Simulation summary

| Compound | Space group | System | Theory | Calculated lowest direct band-gap energy E$_{dir}$ [eV] | observed |
|---|---|---|---|---|---|
| InGaP$_2$ | #156 | under +5.4% shear between [1$\bar{1}$00] and [11$\bar{2}$0] | GW (G0W0@PBEsol) | 1.144 | unstrained Ga0.5In0.5P (alloy, F-43m): band gap 1.9 eV (298 K, direct, random alloy (disordered Ga/In)) |
| Pb$_2$ZrSnO$_6$ | #123 | - | DFT-LDA | 2.296 | - |
| zinc-blende SiGe | F-43m | - | GW (G0W0@PBEsol) | 2.520 | - |
| Si$_7$Ge | #8 | - | DFT-LDA | 0.554 | - |
| Ag$_3$AsS$_3$ | #15 | uniaxial strain ∥ [001]: -3%, transverse dimensions constant | r²SCAN | 1.967 | unstrained Ag3AsS3 (R3c): smallest direct gap 2.17 eV (optical absorption) |
| As$_2$S$_3$ | - | 2D sheet, uniaxial strain ε$_{yy}$ = +1%, y in-plane and ⊥ shortest lattice vector | PBE+D3(BJ) | 2.208 | - |
| ScBiO$_2$Te | #107 | -3% (110) biaxial strain, out-of-plane dimension fixed | r2SCAN0 | 3.539 | - |
| Mg$_2$ZrTiO$_6$ | #123 | 5 GPa | revPBE | 1.373 | - |
| PbZrO3 | Amm2 | - | GGA-PBEsol | 2.709 | - |
| wurtzite-derived MgGeN$_2$ | - | -1% (001) biaxial strain | HSE06@PBE | 4.448 | MgGeN2 (Pna21): band gap 4.28 eV (film, optical transmittance) |
| KLaHf$_2$O$_6$ | #38 | starting from the Amm2 structure | revPBE | 3.822 | - |
| W$_4$Se$_7$Te | #156 | -3% (0001) biaxial strain | GFN1-xTB (tight binding) | 1.081 | - |
| PbF$_4$ | #139 | - | PBE+D3(BJ) | 2.072 | - |
| tetragonal BaO$_2$ | #139 | - | HSE | 3.854 | - |
| Ca4CTeI2 | C2/m | - | HSE06@PBE | 1.832 | - |
| Ba2CaHf3O9 | Amm2 | +2.4% uniaxial strain along [100], other dimensions held | GGA-PBE | 3.796 | - |